Calculated properties

Hf2TaTiSi4 in No. 6 was studied in SevenNet-0 (machine-learned potential), where its enthalpy of formation equals -0.76 eV atom⁻¹.
TaVSe5 in Cmmm was studied in DFT-PBE, where its cell volume per atom equals 37.9 Å3/atom.
In experiments on unstrained SrFCl (P4/nmm), the volume is 19.74 Å³/atom (diffraction). Within DFT-PBEsol, PbFCl-type SrFCl (+3% [100] uniaxial strain) is found to have a cell volume per atom of 19.5 Å3/atom.
Within GFN1-xTB (tight binding), ordered GaP0.5As0.5 in No. 156 (remark: without LO-TO splitting) is found to have a highest phonon wavenumber at q = 0 (without LO–TO splitting) of 301 1/cm.
Within EAM (force field), Fe4Co3Pd in No. 123 is found to have a cell volume per atom of 11.8 Å3/atom.
h-ScN in P63/mmc was studied in DFT-PBE, where its lowest optical phonon frequency at Γ (imaginary shown as negative) equals 224.7 1/cm.
Within DFT-PBEsol, ordered SnSe1.25S0.75 in No. 8 (+1% (010) biaxial strain) is found to have a cell volume per atom of 25.6 Å3/atom.
Within DFT (LDA), K5AgS3 in No. 189 (+1.5% (0001) biaxial strain, out-of-plane dimension fixed) is found to have a theoretical bandgap energy of 0.93 eV.
Within DFT-PBEsol, Pt4CoAl3 in No. 156 (with the lattice vectors of Rh4CoAl3) is found to have a ⟨dNN⟩ of 2.487 Å and a mean bond length between the Pt site and its 12 nearest neighbours of 2.694 Å.
Within DFT-r2SCAN, Zr2Ni3O8 in C2/c is found to have a net spin moment of 0.31 μ_B/atom.
zircon-type thulium vanadate was studied in DFT-PBE (remark: doubtful: the gap is so narrow that the bands may be inverted), where its electron band mass equals 7.20 m_0.
Ba2CoSi2O7 in No. 113 (applied [110]–[001] shear of +4.5%) was studied in DFT-PBEsol (remark: doubtful), where its theoretical bandgap energy equals 0.53 eV.
Within PET-MAD-S 1.6+D3(BJ) (machine-learned potential), In2Ga3PAs4 in No. 160 is found to have an enthalpy of formation of -0.40 eV atom⁻¹.
KSrN in No. 131 was studied in PET-MAD-S 1.6 (machine-learned potential), where its cell volume per atom equals 26.1 Å3/atom.
Within DFT-r2SCAN, VAsBr in No. 65 (remark: doubtful: differences from other cells or methods may come from unequal k-meshes, smearings or other settings) is found to have a highest spin moment of any atom of 1.953 μB.
Within DFT-PBEsol, TaSbO5 in No. 6 (+2.4% [010] uniaxial strain) is found to have a uniaxial tensile stress (negative in compression) of 12.55 GPa.
Within AM05, MgHg4O5 in R3m is found to have a cell volume per atom of 16.3 Å3/atom.
An atomically thin sheet of ZrSSe (biaxial in-plane strain ε = +0.8%) was studied in HSE06@PBE, where its theoretical bandgap energy equals 1.64 eV.
Within DFT-PBEsol, SrAg2Si2 in No. 139 (+2% (001) biaxial strain) is found to have a lowest optical phonon frequency at Γ (imaginary shown as negative) of 78.32 1/cm.
Within rVV10, Sn3Si4C3Ge4 in No. 160 is found to have a cell volume per atom of 19.3 Å3/atom.
AuTlAsCl in No. 156 (at p = 3 GPa) was studied in rev-vdW-DF2, where its cell volume per atom equals 27.7 Å3/atom.
Ga5AlN6 in No. 8 (-1.6% (001) biaxial strain) was studied in DFT-PBEsol, where its strain energy equals 6.745 meV per atom and its average in-plane stress (tensile positive) equals -6.002 GPa.
TiMoN2 in No. 25 (+1% (100) biaxial strain) was studied in DFT (LDA) (remark: doubtful), where its electronic density of states near the Fermi level (within about 0.2 eV) equals 0.094 states/eV per atom.
Experimentally, CsCrI3 (β, Pbcn) has an ordered moment of 3.16 μB (for Cr, 1.2 K, neutron diffraction). cesium chromium triiodide in No. 194 was studied in DFT-PBE, where its highest spin moment of any atom equals 4.093 μB.